Simulation summary

anatase HfO2 [I41/amd] by HSE06+BSE → lowest direct exciton binding energy 0.571 eV
Mg₂AgZn₂Hg [C2/m], +2.25% biaxial strain in the (001) plane by r2SCAN → electronic density of states near the Fermi level (within about 0.2 eV) 0.263 states/eV per atom, average of the two in-plane principal stresses (tension taken as positive) 3.060 GPa
NbRhAu [I4mm] by PET-OMat-S (machine-learned potential) (remark: doubtful: the cell is unstable against strain in DFT) → elastic stiffness coefficient c44 79.64 GPa, polycrystalline Poisson's ratio ν (Hill average) 0.381
Ag₂HfI₆ [R3̄] by vdW-DF → V/N 39.9 Å³/atom
GaPOS₃ [P1], +1.2% uniaxial strain along [001] by r²SCAN+rVV10 → calculated lowest direct band-gap energy E_dir 3.400 eV
ScSi₂ [P6/mmm] by r2SCAN (remark: without LO-TO splitting) → maximum zone-center phonon frequency (no LO-TO splitting) 453 cm⁻¹
SnTaAsO₆ [P312] by r2SCAN (remark: doubtful) → min. optical phonon freq. at Γ (imag. as negative) -185.1 cm⁻¹
ScVO₄ [P2/c], at 6 GPa by r2SCAN → static dielectric constant 26.4
BeO [F-43m] by AFQMC → V/N 6.9 Å³/atom; vs lab value: BeO (P63mc): volume 6.90 Å³/atom (diffraction)
B2Al2NP3 [C2] by mBJ → calculated lowest direct band-gap energy E_dir 1.025 eV
SiGe₃ [R3m], -3% biaxial strain in the (0001) plane by PBEsol → ΔE vs. the undeformed cell 23.99 meV per atom, average of the two in-plane principal stresses (tension taken as positive) -6.122 GPa
OsPt₅ [Cmmm] by MACE-MPA-0 (machine-learned potential) (remark: without LO-TO splitting) → maximum zone-center phonon frequency (no LO-TO splitting) 170 cm⁻¹
BaSrAgBi [F4̄3m], +1.5% biaxial strain in the (111) plane by r2SCAN → ΔE vs. the undeformed cell 2.709 meV per atom, average of the two in-plane principal stresses (tension taken as positive) 0.817 GPa
AgCuBr6 [R-3] by HISS (remark: doubtful: a missing or small moment may come from starting with too little spin, or none) → electronic density of states near the Fermi level (within about 0.2 eV) 0.447 states/eV per atom
BaZn₂AlGe [Imm2] by r2SCAN → resistivity ρ at 300 K 29.3 μΩ cm
Sc4Sb2AsTe [Cmmm], on the lattice of Sc4Bi2AsTe by r2SCAN → electronic density of states near the Fermi level (within about 0.2 eV) 0.358 states/eV per atom
RuGe₂ [C2/m] by PET-MAD-S 1.6 (machine-learned potential) → V/N 15.5 Å³/atom
InBr [Fm3̄m] by PBEsol (remark: without LO-TO splitting) → maximum zone-center phonon frequency (no LO-TO splitting) 58 cm⁻¹
SnPbS2 [Pm] by HSE06 → calculated band gap Eg 1.00 eV; vs lab value: SnPbS2 (Pnma): optical gap 1.05 eV
Y₂ScPt₆Pd₃ [C2/m] by r²SCAN+SOC → V/N 16.7 Å³/atom
LuInF4 [C2/c] by r2SCAN → V/N 17.8 Å³/atom
pyrite-type PtAs₂ by PBEsol → polycrystalline Poisson's ratio ν (Hill average) 0.255, longitudinal sound velocity vl (polycrystalline) 5.098 km/s, isotropic aggregate VS 2.924 km/s, θD from the mean sound velocity 370.0 K; vs lab value: Debye temperature 325 K (approximate)
AlB2-type CaSi₂ [P6/mmm] by PBEsol → min. optical phonon freq. at Γ (imag. as negative) 47.77 cm⁻¹
Cs₂Sn₂Br₅I [Amm2] by PBEsol → V/N 39.2 Å³/atom
FeRuRhGe [F4̄3m] by r2SCAN (remark: without LO-TO splitting) → maximum zone-center phonon frequency (no LO-TO splitting) 233 cm⁻¹
N2H8AtCl [F-43m] by HSE06+BSE → BSE refractive index at 589 nm 1.958
Cd₂Zn₂Se₃Te [Pm] by mBJ → calculated lowest direct band-gap energy E_dir 2.022 eV
WV₃N₄ [Cmm2] by PET-OMat-S (machine-learned potential) → min. optical phonon freq. at Γ (imag. as negative) 230.0 cm⁻¹
HfZrTi2S8 [P3m1], -3% uniaxial strain along [11-20] by rVV10 (remark: doubtful: the cells may differ in a second way, such as a distortion that only some of them made, so their differences needn't come from the stated change) → calculated lowest direct band-gap energy E_dir 0.430 eV
KBaBiWO₆ [F4̄3m] by HSE06 → calculated band gap Eg 3.04 eV
anhydrous copper nitroprusside (FeCuC₅N₆O), -2.4% biaxial strain in the (001) plane by r2SCAN → net magnetization 0.07 μB per atom
In₃Al₂AsSb₄ [R3m], -1.5% biaxial strain in the (0001) plane by r²SCAN+D4 → ΔE vs. the undeformed cell 4.941 meV per atom, average of the two in-plane principal stresses (tension taken as positive) -1.735 GPa